{"formula": "Ni3RhZr8", "sg": "P422", "xc": "SevenNet-l3i5 (machine-learned potential)", "shear modulus (Hill average) [GPa]": 12.32, "Young's modulus (Hill average) [GPa]": 35.74, "highest zone-centre vibration of the computed cell [cm⁻¹]": 240.8, "energy of mixing from RhZr2 and NiZr2 in the I4/mcm structure [meV/atom]": 6.160, "Poisson's ratio (Hill average)": 0.451, "longitudinal speed of sound in a polycrystal [km/s]": 4.328}
{"formula": "PtNiCu6", "sg": "P4/mmm", "xc": "MACE-MPA-0 (machine-learned potential)", "formation energy [eV per atom]": -0.06}
{"formula": "B4PAsSb2", "sg": "I-42m", "case": "+3% biaxial strain in the (001) plane, other dimensions held", "xc": "r²SCAN", "calculated band gap [eV]": 0.79}
{"formula": "Au3Cu2", "sg": "C2/m", "xc": "r²SCAN", "density of states within about 0.4 eV of the Fermi level [states/eV per atom]": 0.274}
{"formula": "Sc6WO12", "sg": "R-3", "xc": "GGA-PBEsol", "static dielectric constant": 30.4}
{"formula": "KTlH2I4", "sg": "I422", "xc": "GGA-PBEsol", "remark": "doubtful: two programs disagree under PBEsol; without LO-TO splitting", "highest zone-center phonon frequency [cm⁻¹]": 874}
{"formula": "silver tetracyanoborate (AgBC4N4)", "sg": "P-43m", "case": "[111] axis strained uniaxially by +0.75%", "xc": "HSE", "calculated smallest direct gap [eV]": 6.088}
{"formula": "MgCd2Zn3S6", "sg": "P3m1", "xc": "PET-MAD-S 1.6 (machine-learned potential)", "volume [Å³ per atom]": 22.0}
{"formula": "Na3Sr3AsSb2", "sg": "P-62m", "case": "3 GPa", "xc": "WC", "calculated smallest direct gap [eV]": 1.078}
{"formula": "HfZrAuZn", "sg": "P4mm", "xc": "PET-OMat-S (machine-learned potential)", "elastic constant C44 [GPa]": 58.46, "Poisson's ratio (Hill average)": 0.387, "longitudinal speed of sound in a polycrystal [km/s]": 3.594, "transverse speed of sound in a polycrystal [km/s]": 1.543, "elastic Debye temperature [K]": 194.0}
{"formula": "Ca2LuS3", "sg": "P-3m1", "xc": "PBEsol+SOC", "density of states within about 0.2 eV of the Fermi level [states/eV per atom]": 0.206}
{"formula": "selenium (Se)", "sg": "Cmcm", "xc": "HSE06+D3(BJ)", "calculated band gap [eV]": 1.21, "lab value": "Se (P3121): band gap 1.74 eV"}
{"formula": "A15 Zr3Au", "xc": "PET-OMat-S (machine-learned potential)", "highest zone-centre vibration of the computed cell [cm⁻¹]": 231.1}
{"formula": "Ba3Sc2ZrO9", "sg": "P-3m1", "case": "+1.5% (11-20) biaxial strain", "xc": "LDA", "density of states within about 0.4 eV of the Fermi level [states/eV per atom]": 0.815}
{"formula": "CoC2N2S2", "sg": "C2/m", "case": "2 GPa", "xc": "SCAN+rVV10", "volume [Å³ per atom]": 15.0, "lab value": "CoC2N2S2 (C2/m) at ambient pressure: volume 16.72 Å³/atom (300 K, diffraction)"}
{"formula": "cubic perovskite CaFeO3", "sg": "Pm-3m", "xc": "optB88-vdW", "volume [Å³ per atom]": 10.6}